Simulation summary

According to r²SCAN+D3(BJ), C₂FNO (space group P1̄) has a min. optical phonon freq. at Γ (imag. as negative) of 49.94 1/cm. According to HSE, chalcopyrite copper gallium selenide (-1.6% [100] uniaxial strain) has an average volume per atom of 22 A^3/atom. When unstrained CuGaSe2 (I-42d) is measured, the volume is 21.76 Å³/atom (293 K, diffraction). According to r²SCAN, NbV₃Ni₈ (space group Immm) has a D(E) averaged from about 0.4 eV below to about 0.4 eV above EF of 0.650 states/eV per atom and a highest zone-center phonon frequency of the computed cell of 288.2 1/cm. At the LDA (VWN) level, Fr2TlGaCl6 (space group Fm-3m) shows an average electron effective mass of 0.38 m_0. At the r²SCAN level, BaV₂PdO₈ (space group P3̄) (-1% isotropic strain within the (112̄0) plane) shows an energy difference ΔE with respect to the unstrained lattice of 0.920 meV atom⁻¹ and a mean in-plane stress σ∥ (positive = tensile) of -1.062 GPa. According to rev-vdW-DF2, TaIrSi (space group F-43m) has a min. optical phonon freq. at Γ (imag. as negative) of 198.1 1/cm. According to GGA-PBEsol, Mg₃CdO₄ (space group P4̄3m) has a min. optical phonon freq. at Γ (imag. as negative) of 136.3 1/cm, a mean electronic dielectric constant ε∞ of 3.653, a polarization-averaged long-wavelength refractive index of 1.911 and a ne − no of 0.000. According to PBEsol+DMFT, Zr2RuSi2 (space group P4/mbm) has a largest persistent d-electron local moment in the paramagnet of 0.080 μB, a maximum equal-time d-shell moment of 1.477 μB and a QP mass enhancement of 1.044.